Simulation summary

According to r2SCAN, BaZnGa (space group Cmce) has a spectral reflectance R(λ) at 450 nm of 40 %, a spectral reflectance R(λ) at 550 nm of 49 %, a spectral reflectance R(λ) at 633 nm of 57 % and a spectral reflectance R(λ) at 650 nm of 58 %.

According to r2SCAN, ordered Ga0.5Al0.5PO4 (space group C2) has a ∂Eg/∂p of 59.4 meV/GPa, a calculated band gap volume deformation potential of -0.91 eV, a calculated direct-gap volume deformation potential aV of -0.91 eV and a modulus of hydrostatic compression of 15.3 GPa. As measured, Ga0.5Al0.5PO4 (alloy, C2221) has a bulk modulus of 19 GPa (synchrotron X-ray diffraction in a diamond anvil cell).